DFT results

Within GGA-PBEsol, GaAlBAs₃ (P3m1) is found to have an average volume per atom of 19.7 Å³/atom. wurtzite-derived Zn₃MoN₄ (biaxially strained by -2% in the (001) plane) was studied in r²SCAN+SOC, where its average volume per atom equals 11.8 Å³/atom. In the lab, unstrained Zn3MoN4 (Pmn21) shows a volume of 12.33 Å³/atom (295 K, diffraction). Within HSE06 hybrid DFT, BaNiZnCl6 (P312) is found to have an average volume per atom of 26.3 Å³/atom. Gd2Co5IrPt4 (Immm) was studied in HSE06 hybrid DFT (remark: doubtful: the cell isn't fully relaxed), where its average volume per atom equals 17.0 Å³/atom. cesium hexabromotungstate(V) (CsWBr₆) (R3̄m) (biaxially strained by +4.5% in the (0001) plane) was studied in r²SCAN+SOC, where its average volume per atom equals 37.8 Å³/atom. Within r²SCAN+D3(BJ), HfSSe (P3m1) is found to have an average volume per atom of 23.8 Å³/atom. Sr₂CaGaN₃ (P4/mmm) was studied in r2SCAN meta-GGA, where its average volume per atom equals 18.4 Å³/atom. Within SevenNet-0 (machine-learned potential), TaPd (P4/nmm) (-0.8% uniaxial strain along [100]) is found to have an average volume per atom of 16.8 Å³/atom. Within MACE-MPA-0 (machine-learned potential), La₂SnPbO₂ (P4mm) is found to have an average volume per atom of 23.5 Å³/atom. Zn₂SO (Pm) was studied in N12, where its average volume per atom equals 15.1 Å³/atom. WCo₂ (Immm) was studied in OFR2, where its average volume per atom equals 11.9 Å³/atom. PbHgSe₂ (P3m1) was studied in optB88-vdW, where its average volume per atom equals 34.2 Å³/atom. VFe₃ (Pm3̄m) was studied in WC (remark: doubtful), where its average volume per atom equals 10.9 Å³/atom. SrMgAg2In2 (C2/m) was studied in GGA-PBEsol, where its average volume per atom equals 24.1 Å³/atom. Within TPSS, HfPd5Zn (P4/mmm) is found to have an average volume per atom of 16.0 Å³/atom. Ca6ZrS8 (Fm-3m) was studied in AM05, where its average volume per atom equals 23.6 Å³/atom. CsNaZnS₂ (I4̄m2) was studied in LDA+U, where its average volume per atom equals 23.6 Å³/atom. Within GGA-PBEsol, LaYPdCu (Amm2) is found to have an average volume per atom of 22.8 Å³/atom. Within MACE-MPA-0+D3(BJ) (machine-learned potential), palladium(IV) oxide (PdO₂) (R3̄m) is found to have an average volume per atom of 11.7 Å³/atom. MgNbPt₂ (P4/mmm) was studied in PET-OMAD-S (machine-learned potential), where its average volume per atom equals 15.7 Å³/atom. SrAuZn2Sn (Imm2) was studied in PET-MAD-S 1.6 (machine-learned potential), where its average volume per atom equals 22.4 Å³/atom. Cu₃AsSe₃S (R3m) was studied in GGA-PBEsol, where its average volume per atom equals 20.2 Å³/atom. CaIr2SiGe (I4mm) (+2% biaxial strain in the (100) plane) was studied in DFT-LDA, where its average volume per atom equals 17.2 Å³/atom. Within r2SCAN meta-GGA, Ta2Si (P-3m1) is found to have an average volume per atom of 17.5 Å³/atom. Within DFT-LDA, ZrHfSe2Te2 (P2/m) is found to have an average volume per atom of 25.5 Å³/atom. Within r²SCAN+D4, zinc gallium oxide (ZnGa₂O₄) (Imma) is found to have an average volume per atom of 10.2 Å³/atom. Y₂Au₃Zn (R3̄m) was studied in r2SCAN meta-GGA, where its average volume per atom equals 20.3 Å³/atom. H4SnAs2F2 (C2/m) was studied in rVV10, where its average volume per atom equals 15.6 Å³/atom. Pt₂CuGa (P4/mmm) was studied in DFT-LDA, where its average volume per atom equals 13.5 Å³/atom. NbRh₂Cu (P4/mmm) was studied in DFT-LDA, where its average volume per atom equals 13.5 Å³/atom. TiSi₃O₈ (P4̄) was studied in r2SCAN meta-GGA, where its average volume per atom equals 16.8 Å³/atom. Hf3Bi (Pm-3n) was studied in GGA-PBEsol, where its average volume per atom equals 21.7 Å³/atom.